Simulation summary

- Al2 Cu3 Mo1 (C2): PBEsol mean distance from Al to its 12 nearest neighbours 2.659 Å, mean distance from Cu to its 12 nearest neighbours 2.661 Å
- Heusler MnCo2Si, substitutional In impurity at the Mn site, substitution level 1/8: r2SCAN density of states within about 0.4 eV of the Fermi level 0.330 states/eV per atom, net spin moment of the cell 36 μB, largest spin moment on one atom 3.212 μB
- Ca1 Cu2 Mg1 P2(11-20) (P-3m1), t_film = 3.9 Å: r²SCAN+D4 surface energy 1.1 J/m²
- Sc5In2Al (I4/mmm), (100) surface, 4.5 Å film: HISS calculated band gap 0.0 eV
- Hg1 Mg1 Te2 (P-4m2), neutral interstitial H, 32-site supercell, all Δμ = 0 relative to the elemental phases: r²SCAN+D3(BJ)-ATM (remark: doubtful) defect formation energy 1.5 eV
- C2 Ga2 Mo3 V1 (P3m1), neutral missing C atom (next to 6 Mo), 32 atoms per supercell: HSE12s density of states within about 0.4 eV of the Fermi level 0.408 states/eV per atom
- Ag3 As2 Fr1 Rb2 (R-3m), substitutional Si impurity at the As site, substitution level 1/8: r2SCAN net spin moment of the cell 1 μB, largest spin moment on one atom 0.243 μB
- lanthanum orthotantalate (Cmc21), substitutional Te impurity at the Ta site, with 25% tellurium: optB88-vdW calculated widest gap near the Fermi level 1.610 eV, calculated gap between filled and empty levels 0.017 eV
- Cr4Fe (C2/m), (001) surface, 9.5 Å film: PBEsol density of states within about 0.2 eV of the Fermi level 1.069 states/eV per atom, spin polarisation near the Fermi level 9.77 %, largest spin moment on one atom 1.667 μB
- Se4 Sn2 Te2 Zr1 (Cm): vdW-DF2 (remark: doubtful: it includes the strain energy of another functional's geometry) energy of formation -0.4 eV per atom
- Ag2 Ca1 Mg4(001) (P42/mnm), t_film = 6.8 Å: r2SCAN (remark: doubtful) density of states within about 0.2 eV of the Fermi level 0.506 states/eV per atom
- O1 Sc1 Ti1(110) (P4/nmm), t_film = 4.4 Å: LDA density of states within about 0.2 eV of the Fermi level 0.704 states/eV per atom
- TaCuGa2 (P4/mmm), Nb substituting for Ta, 1 in 8: PBEsol density of states within about 0.4 eV of the Fermi level 0.237 states/eV per atom
- La2 Mg1 Si2 (P4/mbm), substitutional Ce impurity at the La site, substitution level 1/12: LDA density of states within about 0.4 eV of the Fermi level 0.877 states/eV per atom, net spin moment of the cell 0.002 μB, largest spin moment on one atom 0.005 μB
- Co4NiCu2 (R3m), (11-20) surface, 4.9 Å film: PBEsol work function 4.5 eV
- K1 Rb1 S1 (Pnma): LDA calculated smallest direct gap 1.973 eV
- HfSnPtS6 (P3m1), Pb substituting for Sn, 1 in 4: r²SCAN+D3(BJ) substitution energy 1.4 eV
- Co2 Pd1 Ti2(101) (P4/mbm), t_film = 7.9 Å: r2SCAN density of states within about 0.2 eV of the Fermi level 0.748 states/eV per atom
- Al3 Au1 La2 Pd4 (P-4m2), neutral Al antisite on the La site, 40-site supercell, all Δμ = 0 relative to the elemental phases: MS-B86bl (remark: doubtful: it includes the strain energy of another functional's geometry) defect formation energy 2.4 eV
- zinc carbodiimide (I-42d): r²SCAN+D4 calculated widest gap near the Fermi level 3.894 eV, calculated gap between filled and empty levels 3.894 eV [lab value: band gap = 4.32 eV (indirect gap)]
- ThSi2-type yttrium disilicide, substitutional Mn impurity at the Y site, substitution level 1/10: r²SCAN+rVV10 density of states within about 0.4 eV of the Fermi level 0.420 states/eV per atom, spin polarisation near the Fermi level -3.26 %, net spin moment of the cell 4.022 μB, largest spin moment on one atom 3.808 μB
- ZrNi2Cu (I4/mmm): HSE03+SOC calculated band gap 0.0 eV
- As2 P1 S6 (P-31m): r²SCAN+rVV10 (remark: doubtful: the cell and its end members may not have kept one structure) energy of mixing from AsS2 and PS2 in the P-3m1 structure -31.79 meV/atom
- manganese monoselenide(11-20) (P63/mmc), t_film = 7.5 Å: PBEsol (remark: not the ground state) surface energy 0.7 J/m²